Simulation summary

Task: estimate the rev-vdW-DF2 result for W₂SSe₃ [P3m1].
Answer: energy relative to the ordered Pmn21 structure 3.470 meV atom⁻¹

Task: estimate the MACE-MPA-0 (machine-learned potential) result for IrCo4 [I4/mmm].
Answer: volume per atom 11.8 Å^3/atom

Task: estimate the DFT-PBE result for Ti₂W₅ [Fmmm] (+2% [100] uniaxial strain).
Answer: computed bandgap 0.00 eV

Measurements on Au (Fm-3m) find a volume of 16.96 Å³/atom (diffraction).
Task: estimate the PBE+D3(BJ) result for body-centered cubic gold.
Answer: volume per atom 17.5 Å^3/atom

Q: What does GW (G0W0@LDA) give for cubic perovskite rubidium magnesium fluoride [Pm-3m]?
A: The computed bandgap is 11.09 eV.

Task: estimate the PET-OMat-S (machine-learned potential) result for CrMoN2 [R-3m] (remark: not the ground state).
Answer: volume per atom 9.4 Å^3/atom

Task: estimate the DFT (LDA) result for bismuth antimonate [Cmmm] (+0.8% [001] uniaxial strain).
Answer: computed bandgap 0.72 eV

Q: What does DFT-PBEsol give for InVSe4 [P21/c] (+1% uniaxial strain along [010], other dimensions held)?
A: The nearest-neighbor distance averaged over all atoms is 2.514 Å, the minimum distance from Se to its nearest neighbors is 2.446 Å and the distance from Se to its farthest first-shell neighbor is 2.925 Å.

Q: What does rev-vdW-DF2 give for Sn₄SSe₂Te [Pm] (using the Ge₄SSe₂Te cell parameters) (remark: doubtful)?
A: The density of states within about 0.2 eV of the Fermi energy is 0.068 states/eV per atom.

Q: What does DFT-PBE give for LaTaP₂Cl₂ [R-3m] (at 6 GPa)?
A: The lattice parameter a is 4.714 Å, the c-axis lattice parameter is 19.77 Å, the crystallographic density D_x is 5.927 g/cm³ and the nearest-neighbor distance averaged over all atoms is 2.566 Å.

Task: estimate the DFT (r2SCAN) result for Ru₄Cu₃Al₃ [C2/m] ((001) plane strained biaxially by +3%).
Answer: relative change in the (001) interplanar spacing -3.705 %

As measured, Mg3Bi2 (P-3m1) has a shear modulus of 13.4 GPa (resonant ultrasound spectroscopy) and a Young's modulus of 36 GPa (by resonant ultrasound spectroscopy).
Task: estimate the DFT-PBEsol result for alpha-magnesium bismuthide.
Answer: VRH shear modulus G 15.93 GPa, isotropic Young's modulus in the Voigt–Reuss–Hill (VRH) scheme 42.23 GPa, stiffness matrix element C11 64.25 GPa, stiffness matrix element C12 35.51 GPa, stiffness matrix element C13 22.51 GPa and stiffness matrix element C33 73.04 GPa

Q: What does revTPSS give for Mg₃SiTe [Pmmm]?
A: The computed bandgap is 0.00 eV.

Q: What does DFT-PBEsol give for TaTi₂VSi₄ [Pmm2]?
A: The distance from Si to its farthest first-shell neighbor is 2.986 Å.

Task: estimate the vdW-DF2 result for CuPt-ordered Ga₂PAs.
Answer: lowest optical phonon frequency at Γ (imaginary shown as negative) 68.71 cm^-1

Task: estimate the SCAN result for LaTiAl2O6 [I-42m].
Answer: maximum spin magnetic moment on a single atom 0.907 μ_B

Experimentally, LiNO3 (R-3c) has a density of 2.38 g/cm³ (298 K).
Q: What does DFT-PBE give for lithium nitrate [R3m]?
A: The crystallographic density D_x is 1.816 g/cm³, the nearest-neighbor distance averaged over all atoms is 1.402 Å, the lattice parameter a is 5.117 Å, the c-axis lattice parameter is 8.341 Å and the average Li-site bond length (9 nearest neighbors) is 2.733 Å.

Task: estimate the DFT-PBE result for GeSb₂S₄ [I-4m2].
Answer: ΔE_f -0.15 eV per atom

Q: What does r2SCAN+SOC give for an ultrathin sheet of WMoS₄ (remark: without LO-TO splitting)?
A: The ω_max(Γ) is 459 cm^-1.

Task: estimate the DFT (r2SCAN) result for Sn₃Ge₄SeTe₆ [Cm].
Answer: ΔE_f -0.14 eV per atom

Q: What does PBE+D3(BJ) give for HfSSe [P-6m2]?
A: The crystallographic density D_x is 7.069 g/cm³, the nearest-neighbor distance averaged over all atoms is 2.620 Å, the lattice parameter a is 3.565 Å, the c-axis lattice parameter is 12.36 Å and the average Hf-site bond length (6 nearest neighbors) is 2.620 Å.

Measurements on unstrained TiSi2 (Fddd) find a volume of 14.14 Å³/atom (diffraction).
Q: What does PET-OMat-S (machine-learned potential) give for C49-titanium disilicide (-1.5% [010] uniaxial strain)?
A: The volume per atom is 14.3 Å^3/atom.

Q: What does PET-OMat-S+D3(BJ) (machine-learned potential) give for 1T-SnSSe?
A: The ΔE_f is -0.45 eV per atom.

Q: What does PET-OMAD-S (machine-learned potential) give for YIn₄N₅ [I4/m] (remark: without LO-TO splitting)?
A: The ω_max(Γ) is 528 cm^-1.

Q: What does DFT-PBEsol give for hexagonal close-packed magnesium (+0.75% [11-20] uniaxial strain)?
A: The lowest optical phonon frequency at Γ (imaginary shown as negative) is 126.4 cm^-1.

Q: What does r2SCAN+D3(BJ) give for AlB₄N₃As₂ [Cm]?
A: The average electron effective mass is 0.55 m0.

Q: What does PBE+D2 give for Bi2Te3-type In2Te3 [R-3m] (-1.2% biaxial strain in the (0001) plane)?
A: The density of states within about 0.2 eV of the Fermi energy is 0.283 states/eV per atom.

Task: estimate the DFT-PBE result for Ruddlesden–Popper Li₂SrNb₂O₇ [I4/mmm] ((001) plane strained biaxially by -2%).
Answer: average electron effective mass 0.42 m0

As measured, unstrained CrTe (hexagonal pyrrhotite structure, P63/mmc) has a saturation moment per atom of 1.2 μB (0 K).
Task: estimate the DFT-PBEsol result for NiAs-type chromium monotelluride [P6₃/mmc] (+2% [11-20] uniaxial strain, lateral dimensions fixed).
Answer: net magnetic moment μ 1.72 μB per atom

Q: What does PET-OMat-S (machine-learned potential) give for Zr2FePd3 [R-3m]?
A: The VRH shear modulus G is 57.13 GPa, the isotropic Young's modulus in the Voigt–Reuss–Hill (VRH) scheme is 151.7 GPa, the stiffness matrix element C11 is 225.4 GPa, the stiffness matrix element C12 is 92.97 GPa, the stiffness matrix element C13 is 106.3 GPa and the stiffness matrix element C33 is 262.8 GPa.

Q: What does r2SCAN+rVV10 give for BaTaO₃ [Pm-3m]?
A: The computed bandgap is 0.00 eV.

Task: estimate the DFT-PBEsol result for LiLaSnP₂ [Pmmm].
Answer: lattice parameter a 4.030 Å, b-axis length 4.058 Å, c-axis lattice parameter 6.252 Å, crystallographic density D_x 5.303 g/cm³ and nearest-neighbor distance averaged over all atoms 2.663 Å